corundum-type Mg4Ta2O9 (space group P-3c1), -1.2% biaxial strain in the (11-20) plane
functional: r2SCAN
a-axis lattice constant: 5.116 Å
cell length c: 13.86 Å
D_calc: 6.312 g/cc
average nearest-neighbor distance: 1.956 Å
shortest bond length from Ta to its first coordination sphere: 1.899 Å
largest Ta–ligand distance in the first coordination shell: 2.117 Å
lab value: unstrained Mg4Ta2O9 (P-3c1): a = 5.165, c = 14.046 Å (diffraction)

ordered Cd0.5Zn0.5Se (space group P63mc)
functional: PET-MAD-S 1.6 (machine-learned potential)
mean atomic volume: 26 Å³ per atom

BiFeO3 (space group R3m)
functional: LAK
density of electronic states g(E) within roughly 0.2 eV on either side of the Fermi level: 0.132 states/eV per atom
spin polarisation of the electronic states near the Fermi level: -11.62 %
largest local spin magnetic moment μ_spin: 4.209 μB
lab value: BiFeO3 (perovskite, R3c): ordered moment = 3.7 μB (for Fe, neutron diffraction)

α-Sn (space group Fd-3m)
functional: r2SCAN
VRH Poisson's ratio: 0.258
Vickers hardness (empirical model): 3.796 GPa
longitudinal wave velocity of the polycrystalline aggregate: 3.718 km/s
transverse elastic wave velocity in the polycrystal: 2.124 km/s
Debye temperature (elastic): 214.1 K
lab value: Debye temperature = 210 K (gray); Sn (I41/amd): Poisson's ratio = 0.33 (293 K, annealed), transverse speed of sound = 1.61 km/s; Sn (body-centred tetragonal, I41/amd): Knoop hardness = 7 kgf/mm²; Sn (phase not stated): longitudinal speed of sound = 3.32 km/s (bulk (plate) velocity)

chromium(III) fluoride (space group R-3c), +3.6% equibiaxial strain in (0001)
functional: SevenNet-l3i5 (machine-learned potential)
mean atomic volume: 13 Å³ per atom

ordered Mg0.5Zn0.5O (space group P3m1), uniaxially strained by -2% along [0001]
functional: rigid-ion Morse (force field)
mean atomic volume: 12 Å³ per atom

delta-AuSn (space group P63/mmc)
functional: PBE
lowest q = 0 optical phonon frequency ν_opt (minus sign if imaginary): 49.62 cm^-1

Sr2VCrO5 (space group Ima2)
functional: PBE+U
heat of formation: -2.7 eV/atom

YSc4In2N7 (space group R3m)
functional: PBEsol
average electron effective mass: 0.47 m_0

CuH2AsO4 (space group Pna21)
functional: r2SCAN
calculated E_g (direct): 0.480 eV

Cu2Sc2S3Se (space group C2)
functional: PET-OMat-S (machine-learned potential)
heat of formation: -1.1 eV/atom

Zr3Si3N8 (space group R3), -1.5% equibiaxial strain in (0001)
functional: HSE06@PBE
calculated band gap: 3.9 eV

SnGeSi2O8 (space group P3), +0.8% biaxial strain in the (0001) plane
functional: rigid-ion Morse (force field)
mean atomic volume: 20 Å³ per atom

rock-salt HfC (space group Fm-3m), +1% uniaxial strain along [001]
functional: PBE
density of electronic states g(E) within roughly 0.2 eV on either side of the Fermi level: 0.142 states/eV per atom
E_strained − E_unstrained: 1.776 meV/atom
uniaxial stress σ (positive in tension): 4.528 GPa

ordered Ta1.5Nb0.5O5 (space group Amm2), -3.6% equibiaxial strain in (001)
functional: PBE
average electron effective mass: 1.27 m_0

BaCaRu2O6 (space group Imm2), on the lattice of BaSrRu2O6
functional: PBE
average nearest-neighbor distance: 2.119 Å
average Ca-site bond length (12 nearest neighbors): 2.836 Å

ZrTiO4 (space group P-4m2)
functional: PBEsol
calculated E_g (direct): 2.485 eV
lab value: ZrTiO4 (alloy, Pbcn): band gap = 3.65 eV (diffuse reflectance at room temperature)

MgAu6Zn (space group P4/mmm)
functional: PET-OMAD-S (machine-learned potential)
incompressibility: 139 GPa

Ba2SnTiO6 (space group P4/mmm), -1% equibiaxial strain in (001)
functional: PBE
E_strained − E_unstrained: 2.771 meV/atom
average in-plane normal stress (+ tensile, − compressive): -3.021 GPa

VMo3Ge4Si4 (space group Imm2), +2.4% equibiaxial strain in (001)
functional: r2SCAN
density of electronic states g(E) within roughly 0.4 eV on either side of the Fermi level: 0.283 states/eV per atom
E_strained − E_unstrained: 20.03 meV/atom
average in-plane normal stress (+ tensile, − compressive): 9.046 GPa

WVS2Te2 (space group P-6m2)
functional: optB86b-vdW
magnetization M: 0.2 μB/atom

ordered Ge0.375Si0.625 (space group P3m1), +1.8% [1-100]/[11-20] shear strain
functional: GFN1-xTB (tight binding)
E_strained − E_unstrained: 1.023 meV/atom
shear stress τ: 0.783 GPa

WPt (space group Pmma)
functional: EAM (force field)
mean atomic volume: 17 Å³ per atom

ZrSn3Se8 (space group P-3m1)
functional: rVV10
a-axis lattice constant: 3.901 Å
cell length c: 24.44 Å
D_calc: 5.564 g/cc
average nearest-neighbor distance: 2.766 Å